DFT (LDA) run on alpha-Sn finished: DOS within ~0.2 eV of EF = 0.029 states/eV per atom, Hill shear modulus = 27.63 GPa, E_VRH = 68.96 GPa, second-order elastic constant C11 = 72.09 GPa, second-order elastic constant C12 = 32.34 GPa, second-order elastic constant C44 = 34.46 GPa; vs experimental value: C11 = 69.1 GPa (α (diamond cubic)), C12 = 29 GPa (diamond), C44 = 36.2 GPa (gray tin, 300 K); Sn (β, I41/amd): Young's modulus = 54 GPa; Sn (β-Sn (white), I41/amd): shear modulus = 19.9 GPa
DFT (LDA) run on gallium selenide GaSe (#194), initial structure: wurtzite finished: average volume per atom = 23.6 A^3/atom; vs experimental value: GaSe (P-6m2): volume = 24.14 Å³/atom (diffraction)
DFT-PBE run on NbYN2Br2, ultrathin sheet (remark: doubtful: it includes the strain energy of another functional's geometry) finished: ΔEf = -1.40 eV/atom
DFT-r2SCAN run on BiSeBr (#62) finished: electron effective mass m* = 0.30 m₀
PET-OMAD-S (machine-learned potential) run on tetragonal ZrO2, (110) plane strained biaxially by +2% finished: elastic strain energy = 10.29 meV atom⁻¹, average in-plane stress (tensile positive) = 7.008 GPa
DFT-PBE run on CoAuAs2S2 (P21), -3% biaxial strain in the (010) plane finished: lattice parameter a = 5.701 Å, unit-cell parameter b = 6.084 Å, c lattice constant = 5.785 Å, density = 7.778 g/cm^3, mean nearest-neighbour (NN) spacing = 2.314 Å, shortest As–neighbor distance in the first coordination shell = 2.287 Å
DFT-PBEsol run on intermetallic Co2Ag3Cu11 (#156) (remark: doubtful: it includes the strain energy of another functional's geometry) finished: ΔEf = 0.18 eV/atom
PBE+rVV10L run on WSeTe (#164) finished: average volume per atom = 23.2 A^3/atom
DFT-r2SCAN run on Ni2Co2SiGe (#187), P = 8 GPa finished: average volume per atom = 10.6 A^3/atom
PBE+D3(BJ) run on Ga3InSe2S2 (#156), P = 3 GPa finished: lattice parameter a = 3.690 Å, c lattice constant = 15.29 Å, density = 5.029 g/cm^3, mean nearest-neighbour (NN) spacing = 2.434 Å, shortest Se–neighbor distance in the first coordination shell = 2.451 Å, largest Se–ligand distance in the first coordination shell = 2.451 Å
DFT-PBEsol run on copper oxide Cu2O (#224), +3% axial strain in the [111] direction finished: lowest ω_opt(Γ) (< 0 if imaginary) = 55.95 cm-1
PET-OMat-S (machine-learned potential) run on In2GaP3 (Imm2), -2.4% uniaxial strain along [001], other dimensions held (remark: without LO-TO splitting) finished: highest optical phonon frequency at Γ = 360 cm-1
PET-OMat-S (machine-learned potential) run on In2GaAs3 (I-4m2), -1.2% biaxial strain in the (001) plane (remark: without LO-TO splitting) finished: highest optical phonon frequency at Γ = 234 cm-1
DFT-PBE run on LaScAl2O6 (I-42m) finished: average volume per atom = 10.4 A^3/atom
DFT-PBEsol run on SiO2 (#141), (100) plane strained biaxially by +1.5% finished: c lattice constant = 8.598 Å, density = 3.761 g/cm^3, mean nearest-neighbour (NN) spacing = 1.771 Å, shortest Si–neighbor distance in the first coordination shell = 1.767 Å, largest Si–ligand distance in the first coordination shell = 1.813 Å, strain along the (100) plane normal = -0.774 %; vs experimental value: unstrained SiO2 (amorphous, fused quartz): density = 2200 kg/m³, or 2.2 g/cm³ (298 K)
revPBE run on zirconium iron tin carbide Zr3Fe6Sn2C (#164) finished: DOS within ~0.4 eV of EF = 0.697 states/eV per atom
SevenNet-l3i5 (machine-learned potential) run on SrPbZrTiO6 (I-4) finished: average volume per atom = 13.4 A^3/atom
DFT-r2SCAN run on PbCaZr2O6 (P4/mmm) (remark: doubtful: it includes the strain energy of another functional's geometry) finished: ΔEf = -3.08 eV/atom
PET-OMAD-S (machine-learned potential) run on Rb2SeBr6 (#225), constrained to the K2SeBr6 lattice finished: vL (polycrystal) = 2.525 km s⁻¹, polycrystalline shear wave velocity = 1.385 km s⁻¹, Debye temperature ΘD from the average sound velocity = 146.7 K
DFT-r2SCAN run on cesium iron nickel fluoride Cs2FeNiF6 (#160) finished: largest local magnetic moment (spin contribution) = 3.680 Bohr magnetons
DFT-PBEsol run on cadmium zinc oxide CdZn5O6 (#25), +2.4% biaxial strain in (001), no Poisson relaxation finished: theoretical lowest direct band-gap energy E_dir = 0.375 eV
RPBE run on cubic BiRb3, +0.8% axial strain in the [110] direction finished: DOS within ~0.2 eV of EF = 0.049 states/eV per atom, elastic strain energy = 0.119 meV atom⁻¹, σ (uniaxial, tension positive) = 0.086 GPa
DFT (LDA) run on Ga2SbI (#187) finished: DOS within ~0.2 eV of EF = 0.352 states/eV per atom
PET-MAD-S 1.6 (machine-learned potential) run on barium zirconium titanium oxide Ba3ZrTi2O9 (#35), +1.6% biaxial strain in (100), no Poisson relaxation finished: elastic strain energy = 6.402 meV atom⁻¹, average in-plane stress (tensile positive) = 4.569 GPa
r²SCAN+D3(BJ) run on zinc-blende CuBr finished: electron effective mass m* = 0.19 m₀; vs experimental value: electron mass = 0.28 m_e (from emission band temperature shift, exciton-electron collision emission)
PBEsol+SOC run on tantalum niobium carbide TaNb2C3 (#12), Immm ordering finished: DOS within ~0.4 eV of EF = 0.357 states/eV per atom
HSEsol run on kyanite (Al2SiO5) (#2), P = 3 GPa finished: theoretical energy gap = 7.78 eV; vs experimental value: Al2SiO5 (kyanite, P-1) at ambient pressure: band gap = 9.4 eV (300 K, normal-incidence specular reflectance)
DFT-PBE run on Hf5FeSb2 (I4/mcm) finished: lattice parameter a = 10.91 Å, c lattice constant = 5.564 Å
PBE+D3(BJ) run on indium telluride InTe (#194), under uniaxial strain of +1.6% in the [11-20] direction, other dimensions fixed finished: mean nearest-neighbour (NN) spacing = 2.830 Å, shortest Te–neighbor distance in the first coordination shell = 2.864 Å, largest Te–ligand distance in the first coordination shell = 2.870 Å
PET-OMat-S (machine-learned potential) run on lithium gold chloride LiAuCl2 (#123) (remark: without LO-TO splitting) finished: highest optical phonon frequency at Γ = 206 cm-1
DFT-PBEsol run on Zn4Se3S (P-43m) finished: average volume per atom = 21.5 A^3/atom
DFT (LDA) run on Sn4SSeTe2 (#6), constrained to the Pb4SSeTe2 lattice finished: theoretical energy gap = 0.00 eV